ZnHg2Be2S5 (I-4m2); PBEsol; wavenumber of the lowest-lying optical phonon at the Brillouin zone centre (negative if imaginary) 24.47 1/cm
MoHfS4 (R3m); r²SCAN+D3(BJ); near-Fermi-level density of states (DOS, window half-width ≈ 0.2 eV) 0.198 states/eV per atom
Ga2Ca2Se5 (P-3m1), at the lattice parameters of Ca2Al2Se5; GW (G0W0@r²SCAN); calculated energy gap 1.4 eV
Ag3PO4 (silver orthophosphate) (P-3m1); r²SCAN+D4; average volume per atom 14 A^3/atom [experiment: Ag3PO4 (P-43n): volume = 13.68 Å³/atom (diffraction)]
SrRuRhAs2 (I-4m2); HSE06; formation energy -0.9 eV/atom
Mo2YLa5O12 (P1); PBEsol (remark: not the ground state); net magnetic moment μ 0.3 μ_B/atom
AlB2-type ZrB2 (P6/mmm), -1.6% uniaxial strain along [1-100]; SevenNet-l3i5 (machine-learned potential); elastic strain energy 3.227 meV/atom; uniaxial stress (tension positive) -6.268 GPa
ordered NaSe0.75S0.25 (P3m1); PBEsol (remark: doubtful); mean high-frequency relative permittivity 5.917; isotropically averaged refractive index n(λ → ∞) 2.433
Ga5N3P2 (R3m); r²SCAN; ρ 5.133 g/cm³; avg. NN distance r_NN 2.044 angstrom; lattice constant a 3.446 angstrom; c lattice constant 42.72 angstrom; mean radius of the first coordination shell around the gallium site 2.092 angstrom
ZrNiCuAl (P-3m1); HSE06 (remark: doubtful: it includes the strain energy of another functional's geometry); formation energy -0.5 eV/atom
MoNaCsCl6 (P312); r²SCAN; wavenumber of the lowest-lying optical phonon at the Brillouin zone centre (negative if imaginary) 19.35 1/cm
Ni2HfLaGe2 (P-3m1); r²SCAN; ρ 8.827 g/cm³; avg. NN distance r_NN 2.601 angstrom; lattice constant a 4.173 angstrom; c lattice constant 7.236 angstrom; mean distance between the hafnium site and the 12 closest atoms 2.776 angstrom
Na2SrS2 (P-3m1); mTASK (remark: doubtful); orientationally averaged effective hole mass (harmonic average) 2.328 m_e
ordered Mg0.75Zn0.25Se (R-3m); LDA; CBM effective mass 0.24 m_e
CuRhZnSi (F-43m); HSE06; wavenumber of the lowest-lying optical phonon at the Brillouin zone centre (negative if imaginary) 133.2 1/cm
InAsO4 (indium(III) arsenate) (I41/a); HSE06+BSE; RI at 589 nm (incl. excitons) 2.098
Ag2PdNiO4 (P2/m); HSE06; θ_D from elastic constants 342.8 K
SrAuPdSi2 (I-4m2); TM; near-Fermi-level density of states (DOS, window half-width ≈ 0.2 eV) 0.448 states/eV per atom
BiLa3Se3 (C2/m); r²SCAN; CBM effective mass 0.48 m_e
chalcopyrite zinc tin antimonide; optPBE-vdW; average volume per atom 33 A^3/atom
H (P63/mmc), at 2 GPa; HSE06+BSE; ground-state direct-exciton binding energy 2.100 eV; excitation energy of the lowest-lying bright excitonic state 7.219 eV; RI at 589 nm (incl. excitons) 1.525 [experiment: H2 (solid, P63/mmc) at ambient pressure: refractive index = 1.13 (at 514 nm, 4.4 K, parahydrogen)]
Au3PdScHf (Imm2); r²SCAN; ρ 14.24 g/cm³; avg. NN distance r_NN 2.839 angstrom; lattice constant a 4.965 angstrom; b-axis length 4.965 angstrom; c lattice constant 17.43 angstrom; mean separation ⟨d⟩ between scandium and its 10 closest neighbors 2.880 angstrom
SrBaKO6I (R3); r²SCAN; ε_s 8
ordered Li0.5K0.5AlS2 (I-4); PBEsol; bulk modulus B_0 33 GPa
Ni4VNb (Cmmm); HSE06 (remark: doubtful: the cell and its end members may not have kept one structure); alloy formation enthalpy from the I4/mmm parent compounds NbNi2 and VNi2 18.85 meV/atom
Ba2SiO4 (Fddd); r²SCAN; ε_s 10
SnCdAsSb (R3m); rSCAN; average volume per atom 32 A^3/atom
VZrN2 (Pmma); r²SCAN; average volume per atom 11 A^3/atom
IrRh3P4S4 (R3); HSE06; highest zone-center phonon frequency of the computed cell 492.0 1/cm; alloy formation enthalpy from the P213 parent compounds IrPS and RhPS -0.507 meV/atom
ZnSnS2 (R-3m); MACE-MPA-0 (machine-learned potential); average volume per atom 21 A^3/atom
Al3As2Sb (I-4m2); PBEsol+D3(BJ); orientationally averaged effective hole mass (harmonic average) 0.207 m_e
In (indium) (P63/mmc), relaxed from P63/mmc; sX-LDA (remark: doubtful); Fermi-surface average of v_F 13.47 10⁵ m/s